Simulation summary

- LiNi2P2 (I4/mmm): GGA-PBEsol DOS within ~0.2 eV of E_F 0.502 states/eV per atom
- GaScIn2N4 (Cm): MACE-MPA-0 (machine-learned potential) mean atomic volume 11.8 Å3/atom
- Mg₅SrAs₄ (No. 164): GGA-PBEsol (remark: doubtful) mean high-frequency relative permittivity 9.951, static refractive index n(0) averaged over directions 3.155
- Ca2ZnAuN (P4/mmm): GGA-PBEsol calculated band gap 0.00 eV
- Sn3Ge3Se2Te4 (Cm), at 6 GPa: r2SCAN+rVV10 a-axis length 21.38 Å, lattice parameter b 4.121 Å, lattice parameter c 7.220 Å, calculated density 6.870 g/cm3, nearest-neighbor distance averaged over all atoms 2.824 Å, minimum first-shell distance around Ge 2.801 Å
- Ni₄GeSi (No. 123): PBEsol+DMFT max. long-lived d moment (PM state) 0.027 Bohr magnetons, max. d-shell μ_inst 0.983 Bohr magnetons, mass enhancement m*/m 1.211
- TiHfSi (No. 129), +2.4% uniaxial deformation along [110]: DFT-LDA mean atomic volume 16.6 Å3/atom
- ZnSrBaP₂ (No. 36): B1WC calculated minimum direct band gap 1.478 eV
- GaV₃O₈ (No. 8), -3.6% [010] uniaxial strain, lateral dimensions fixed: SevenNet-l3i5 (machine-learned potential) (remark: without LO-TO splitting) top zone-centre optical mode 886 1/cm
- Ag₂SeO₄ (No. 70), lattice fixed to that of Ag₂SO₄: r2SCAN0+SOC calculated band gap 2.89 eV
- RuIrW₂ (No. 139), lattice fixed to that of W₂IrCo: GGA-PBEsol frequency of the lowest Γ-point optical mode (negative values denote imaginary frequencies) 151.4 1/cm
- MgCO₃ (No. 150), -2% uniaxial deformation along [0001]: GGA-PBEsol mean atomic volume 9.3 Å3/atom; vs measured: unstrained MgCO3 (R-3c): volume 9.32 Å³/atom (diffraction)
- Tl4O4Cl2IBr (Fmm2): SevenNet-0+D3(BJ) (machine-learned potential) bulk modulus K 27 GPa
- ZnVSc₂N (No. 123): HSE calculated band gap 0.00 eV
- Cu2Sb-type AlMnGe, ε_biax = +2% in the (110) plane, all other strains zero: HSE (remark: doubtful) E_strain 8.150 meV/atom, average in-plane stress (tensile positive) 3.572 GPa
- Rb2AlH5 (P4/mmm): PET-OMAD-S (machine-learned potential) (remark: without LO-TO splitting) top zone-centre optical mode 1459 1/cm